Calculated properties

Formula & Symmetry & Case & Theory & Calculated band gap [eV] & measured \\
\hline
MgZnO2 & P3m1 & +1% biaxial strain in the (0001) plane & GW (G0W0@PBE) & 3.38 & Mg0.5Zn0.5O (alloy): band gap 4.5 eV (film) \\
half-Heusler magnesium silver antimonide & - & biaxial ε∥ = +2.4%, (001) plane & LDA & 0.00 & unstrained MgAgSb (I-4c2): band gap 0.16 eV (estimate from experiment) \\
ordered Mg0.5Cd0.5Se & R3m & constrained to the MgZnSe2 lattice & PBEsol & 1.52 & - \\
cubic SrTiO3 & Pm-3m & - & PBEsol0 & 4.01 & band gap 3.2 eV (298 K) \\
O6 Sr2 Ti1 Zr1 & I4/m & biaxial ε∥ = +3%, (110) plane & PBE0 & 4.80 & - \\
zinc blende beryllium sulfide & F-43m & uniaxial [001] strain of -3% & PBE0@PBE & 4.45 & unstrained BeS (F-43m): band gap 5.5 eV \\
Ga4 N3 P1 & P-43m & constrained to the Al4N3P lattice & r2SCAN+D3(BJ) & 0.20 & - \\
rutile hafnium oxide & P42/mnm & - & LAK & 4.78 & HfO2 (phase not stated): band gap 6.0 eV (gate dielectric) \\